Calculated properties

When Cu2FeAlO4 [P-3m1] (+3% biaxial strain in the (10-10) plane, other dimensions held) is calculated with r2SCAN, the magnetization M is 0.63 μB/atom. We ran PBEsol on orthorhombic titanium molybdenum silicide Ti₃MoSi₄ [Pmmm] (+3% biaxial strain in the (001) plane) and found that its density of states within about 0.2 eV of the Fermi energy is 0.627 states/eV per atom, its strain energy per atom is 12.89 meV per atom and its mean biaxial stress (tension positive) is 5.026 GPa. When tetragonal barium lanthanum titanium carbide BaLaTi₂C₅ [P4/mmm] is calculated with WC, the calculated bandgap energy is 0.00 eV. We ran r2SCAN on monoclinic Sn₂Be₂P₃Sb [C2] and found that its E_form is -0.19 eV atom⁻¹. We ran MACE-MPA-0 (machine-learned potential) on Np3Se4 [I-43d] (+1.2% uniaxial strain along [001]) and found that its volume per atom is 23.6 A^3/atom. Measurements on unstrained Np3Se4 (I-43d) find a volume of 24.56 Å³/atom (diffraction). When trigonal barium vanadium oxide Ba₅V₅O₁₄ [P3̄m1] (at 8 GPa) is calculated with r2SCAN, the magnetization M is 0.29 μB/atom. We ran PET-MAD-S 1.6 (machine-learned potential) on cubic potassium tantalum bromide K₂TaBr₆ [Fm3̄m] (-1.5% biaxial strain in the (001) plane) and found that its volume per atom is 31.3 A^3/atom. We ran r2SCAN on hexagonal gold copper iron oxide AuCuFe₂O₄ [P6̄m2] (-2.4% biaxial strain in the (0001) plane) and found that its lattice parameter a is 2.959 Å, its length of lattice vector c is 12.07 Å, its density is 7.915 g/cm^3, its mean NN distance is 1.952 Å, its shortest bond length from Au to its first coordination sphere is 2.061 Å and its maximum first-shell bond length around gold is 2.061 Å. We ran PBEsol on trigonal Li₂ThBi₂ intermetallic [P3̄m1] (at 3 GPa) and found that its harmonic average of the effective mass of holes over crystal directions is 0.257 mₑ. When monoclinic barium strontium palladium telluride Ba₃SrPd₄Te₄ [C2] (+1.5% biaxial strain in the (010) plane) is calculated with MACE-MPA-0 (machine-learned potential), the volume per atom is 30.6 A^3/atom. When tetragonal FeCo₈ intermetallic [I4/mmm] is calculated with SevenNet-l3i5 (machine-learned potential), the E_form is 0.02 eV atom⁻¹. We ran PBEsol on hexagonal plutonium germanide PuGe₂ [P6/mmm] (remark: not the ground state) and found that its elastic constant C12 is 96.78 GPa, its elastic constant C13 is 43.71 GPa, its elastic constant C33 is 98.20 GPa, its elastic constant C44 is 37.66 GPa, its largest single-site spin moment (m_max) is 5.026 Bohr magnetons and its νH is 0.353. When orthorhombic sodium cadmium bromide Na₂CdBr₄ [Cmmm] (-2.25% uniaxial strain along [001]) is calculated with mTASK, the onset of the high-absorption region (α ≥ 10/μm) is 5.942 eV, the 589 nm reflectivity is 5.475 %, the index of refraction at 589 nm is 1.611, the absorption index k at 589 nm is 0.000, the index of refraction at 193 nm is 2.023 and the absorption index k at 193 nm is 0.305. We ran B3LYP on monoclinic Sn₂MnO₂Cl₂ [C2/m] (spins parallel) and found that its magnetization M is 0.71 μB/atom. We ran MACE-MPA-0 (machine-learned potential) on trigonal Ti₂ScSrBa₂O₉ [P3̄m1] and found that its volume per atom is 13.4 A^3/atom. When monoclinic C₆H₈N₂O₃ [C2/c] (at 1.5 GPa) is calculated with r2SCAN+rVV10, the volume per atom is 8.0 A^3/atom. Measurements on C6H8N2O3 (C2/c) at ambient pressure find a volume of 9.15 Å³/atom (120 K, diffraction).